Computed values

BiGaIn in I4mm, No. 107 by r2SCAN+rVV10 -> average volume per atom 25 Å3/atom
Ba3In2Sb4 in C2/c by r2SCAN+rVV10 -> average volume per atom 38 Å3/atom
Ga2CrPuO8 in Cmmm by r2SCAN+U -> average volume per atom 11 Å3/atom
La5Y3 in Pmmm by r2SCAN -> average volume per atom 36 Å3/atom
Yb2Pd3Ge5 in Ibam by r2SCAN -> average volume per atom 19 Å3/atom
OsNbB in Pbam, No. 55 by r2SCAN -> average volume per atom 12 Å3/atom
AgInGeS4 in I-4 by r2SCAN -> average volume per atom 24 Å3/atom
LaYInGa in F-43m by r2SCAN -> average volume per atom 27 Å3/atom
Y2NiAlSi in Imm2 by r2SCAN -> average volume per atom 20 Å3/atom
AlFe3Si2 in P4/mmm, No. 123 by r2SCAN -> average volume per atom 11 Å3/atom
Na2IrBr6 in P-31m by r2SCAN+rVV10 -> average volume per atom 29 Å3/atom
NaInTe2O6 in Pbca, No. 61 by r2SCAN -> average volume per atom 15 Å3/atom [experimental value: volume 14.96 Å³/atom (298 K, diffraction)]
MgCo4Ga3 in R-3m by r2SCAN -> average volume per atom 12 Å3/atom
AlCr2 in I4/mmm, No. 139 by r2SCAN -> average volume per atom 13 Å3/atom
Al3Ru4Cr in I4/mmm, No. 139 by r2SCAN -> average volume per atom 13 Å3/atom
Y10Ga3Sb3 in P-62m by r2SCAN -> average volume per atom 27 Å3/atom